Computed values

According to PBEsol, Ni<sub>2</sub>ZrGe<sub>2</sub> [I4/mmm] has an in-plane ρ<sub>0</sub> × λ (⊥ c) of 12.39 10⁻¹⁶ Ω m², a (ρλ)_c of 7.821 10⁻¹⁶ Ω m², a Poisson's ratio (Voigt–Reuss–Hill average) of 0.332, a polycrystalline longitudinal sound velocity of 5.527 km s⁻¹, a transverse elastic wave velocity in the polycrystal of 2.774 km s⁻¹ and a Debye temperature from elastic constants of 380.5 K.
At the r2SCAN level, BaCaPdCd [R3m] shows a volumetric mass density of 5.100 g/cc, an average distance from each atom to its closest neighbor of 3.023 Å, a lattice parameter along the a axis of 5.089 Å, a cell length c of 17.26 Å and a ⟨d⟩ from the Ca site to its 6 NNs of 3.029 Å.
According to PBEsol, TiV<sub>2</sub>MoSe<sub>6</sub> [R3] (remark: doubtful) has a frequency of the lowest Γ-point optical mode (negative values denote imaginary frequencies) of 51.95 1/cm.
According to HSE06, Y2Fe4Si3Ge [Amm2] (+1.2% biaxial strain in the (001) plane) has a mean atomic volume of 15 Å3/atom.
According to PBEsol+DMFT, Ba<sub>3</sub>FeNb<sub>2</sub>O<sub>9</sub> [P-3m1] has a largest persistent d-electron local moment in the paramagnet of 3.813 μB and a largest instantaneous d-shell magnetic moment of 3.847 μB.
At the N12-SX level, K<sub>2</sub>HfF<sub>4</sub>BrCl [Cm] (3 GPa) shows a calculated minimum vertical band gap of 6.655 eV.
According to SOGGA, Pd<sub>3</sub>Cu<sub>2</sub>Ge [Cmmm] has a density of states within about 0.2 eV of the Fermi energy of 0.265 states/eV per atom.
According to PET-OMat-S (machine-learned potential), AgBSSe [I2<sub>1</sub>2<sub>1</sub>2<sub>1</sub>] has an incompressibility of 80 GPa.
According to optB86b-vdW, GaSb (under biaxial strain of +1% in the (001) plane) has a frequency of the lowest Γ-point optical mode (negative values denote imaginary frequencies) of 212.4 1/cm.
According to HSE06, Ta<sub>2</sub>NbPd<sub>6</sub>Al<sub>3</sub> [Cmmm] has a formation enthalpy of -0.7 eV per atom.
According to rev-vdW-DF2, ScAuOSe [Cmme] (remark: doubtful: it includes the strain energy of another functional's geometry) has a formation enthalpy of -1.8 eV per atom.
At the HSE06 level, SbSO [I4/mmm] (+2% [110] uniaxial strain, lateral dimensions fixed) (remark: without LO-TO splitting) shows a highest optical phonon frequency at Γ of 536 1/cm.
According to AM05, TaNb<sub>5</sub>C<sub>3</sub> [Cm] (remark: doubtful: it includes the strain energy of another functional's geometry) has a formation enthalpy of -0.6 eV per atom.
At the PBEsol level, Ta4N3 [I4/mmm] (+2.4% uniaxial strain along [001]) shows a calculated bandgap of 0.0 eV.
At the PBEsol level, KNaAg2C4N4 [P2/m] (at 8 GPa) shows a mean atomic volume of 14 Å3/atom.
In experiments on unstrained ZnSe (zincblende, F-43m), the highest zone-centre phonon is 207 cm⁻¹ (Raman scattering). According to HSE06, rock-salt ZnSe (under biaxial strain of +1% in the (001) plane) (remark: without LO-TO splitting) has a highest optical phonon frequency at Γ of 69 1/cm.